Benchmark for CrNiAs (P-62m)

Lattice constant a: calculated: DFT (PBE) 6.216 Å; DFT-LDA 5.865 Å; DFT (PBEsol) 6.09 Å | lab: 6.102 Å (diffraction); 6.113 Å (298 K, powder X-ray diffraction)
Volume: calculated: DFT (PBE) 13.47 Å³/atom; r2SCAN+rVV10 13.32 Å³/atom; DFT (r2SCAN) 13.48 Å³/atom; revPBE 14.19 Å³/atom; MACE-MPA-0 (machine-learned potential) 13.45 Å³/atom; DFT (PBEsol) 12.8 Å³/atom; DFT-LDA 11.93 Å³/atom; CHGNet 0.3.0 (machine-learned potential) 13.47 Å³/atom; SevenNet-0 (machine-learned potential) 13.48 Å³/atom | lab: 13.09 Å³/atom (diffraction)
Lattice constant c: calculated: DFT (PBEsol) 3.587 Å; DFT (PBE) 3.623 Å; DFT-LDA 3.605 Å | lab: 3.654 Å (diffraction); 3.659 Å (298 K, powder X-ray diffraction)